Simulation summary

monoclinic Ca3La3AlGa2Si3 (space group C2) by PET-OMat-S (machine-learned potential) → mean atomic volume 26.4 Å³/atom
tetragonal Mo2CuRh (space group I4/mmm) by optPBE-vdW → mean atomic volume 14.5 Å³/atom
tetragonal ordered Ta1.5Nb0.5Mo (space group P4/mmm) by r2SCAN → mean atomic volume 17.1 Å³/atom
8H-ZnS, (11-20) plane strained biaxially by +1.6% by Stillinger-Weber (force field) → mean atomic volume 20.1 Å³/atom; vs experiment: unstrained ZnS (8-layer polytype, P63mc): volume 19.71 Å³/atom (diffraction)
Sc3GaInN5 (space group Imm2) by PBEsol → mean atomic volume 11.1 Å³/atom
Cu4SiGeS4Te2 (space group Cm) by r²SCAN+SOC → mean atomic volume 20.5 Å³/atom
monoclinic ordered Ag2GeS2Te0.5Se0.5 (space group Cm) by PBEsol → mean atomic volume 23.5 Å³/atom
tetragonal Ca2PtPd (space group P4/mmm) by LDA → mean atomic volume 19.5 Å³/atom
tetragonal AgLa2Y (space group P4mm) by MACE-MPA-0 (machine-learned potential) → mean atomic volume 30.7 Å³/atom
monoclinic CdSnZn2Te4 (space group C2/m), (010) plane strained biaxially by +1% by PET-OMat-S (machine-learned potential) → mean atomic volume 27.4 Å³/atom
Sc6Ga2O (space group Fm-3m) by PBEsol → mean atomic volume 18.0 Å³/atom
rhombohedral HgSiF6 (space group R-3) by r2SCAN → mean atomic volume 12.4 Å³/atom
tetragonal AuCu5Sn2 (space group I4/mmm) by r2SCAN → mean atomic volume 15.0 Å³/atom
rhombohedral SrNi2Al (space group R-3m) by PBEsol → mean atomic volume 19.2 Å³/atom
hexagonal SrO (space group P63/mmc) by vdW-DF2 → mean atomic volume 21.7 Å³/atom; vs experiment: SrO (Fm-3m): volume 17.01 Å³/atom (diffraction)
SrGaAlS4 (space group P4/nbm) by r²SCAN+D3(BJ)-ATM → mean atomic volume 23.2 Å³/atom
cubic Cs2AuI (space group Fm-3m) by r2SCAN → mean atomic volume 44.8 Å³/atom
monoclinic ordered Hg0.5Zn0.5Se0.75Te0.25 (space group Cm) by BEEF-vdW → mean atomic volume 29.3 Å³/atom
orthorhombic ordered In0.5Ga0.5P0.75As0.25 (space group Cmm2) by PET-OMat-S+D3(BJ) (machine-learned potential) → mean atomic volume 23.5 Å³/atom
rhombohedral TaNbW2C3 (space group R3m) by PET-MAD-S 1.6 (machine-learned potential) → mean atomic volume 11.8 Å³/atom
orthorhombic Hf2N2S (space group Immm), -1.2% strain applied along the [010] axis by LDA → mean atomic volume 15.8 Å³/atom
Y6C3Se2S (space group C2/m) by rev-vdW-DF2 → mean atomic volume 19.5 Å³/atom
trigonal Zr5MoN6 (space group P-3m1) by PBEsol → mean atomic volume 11.4 Å³/atom
orthorhombic ordered Ba0.5Sr0.5ZnO2 (space group Pmn21) by LDA → mean atomic volume 13.9 Å³/atom
monoclinic ordered SnS1.5Se0.5 (space group Pm) by r²SCAN+rVV10 → mean atomic volume 23.9 Å³/atom
ScPt2Cu (space group I4/mmm) by HSE12s → mean atomic volume 15.3 Å³/atom
monoclinic Cu4ZnAl (space group C2/m), (100) plane strained biaxially by -1.5% by HSE06 → mean atomic volume 12.5 Å³/atom
orthorhombic Sc2AgAl (space group Cmcm) by r²SCAN+D3(BJ)-ATM → mean atomic volume 19.5 Å³/atom
rhombohedral ordered In0.8Ga0.2As0.6Sb0.4 (space group R3m), (11-20) plane strained biaxially by +0.5% by r2SCAN → mean atomic volume 30.2 Å³/atom
tetragonal InGa2P3 (space group I-4m2), (001) plane strained biaxially by +2.4% by PBEsol → mean atomic volume 22.3 Å³/atom
monoclinic Sc2SbS (space group C2/m) by PBEsol → mean atomic volume 20.4 Å³/atom
monoclinic SnSe2 (space group P21) by WC → mean atomic volume 30.9 Å³/atom; vs experiment: SnSe2 (P-3m1): volume 25.64 Å³/atom (diffraction)